Computed values

We ran HSE06 on trigonal sodium sulfite (P-3, trigonal) and found that its calculated bandgap is 6.46 eV.

When trigonal KVTe2 (P-3m1, trigonal) is calculated with PBE, the calculated bandgap is 0.00 eV.

We ran DD-RSH-CAM with spin-orbit coupling on hexagonal yttrium oxysulfide (P-3m1, trigonal) and found that its calculated bandgap is 4.85 eV. Experiment gives it a band gap of 4.6 eV.

When monoclinic Na5ReO6 (C2/m, monoclinic) is calculated with HSE06, the calculated bandgap is 3.74 eV.

When orthorhombic Rb2AuBi (Cmcm, orthorhombic) is calculated with HSE06, the calculated bandgap is 1.47 eV.

When MgAl2SiAs4 (I-4) is calculated with r2SCAN, the calculated bandgap is 1.48 eV.

When monoclinic Ca2Zn2SiN4 (C2/m, monoclinic) is calculated with HSE06, the calculated bandgap is 1.97 eV.

When monoclinic Sc2RuSi2 (C2/m, monoclinic) is calculated with PBE, the calculated bandgap is 0.00 eV.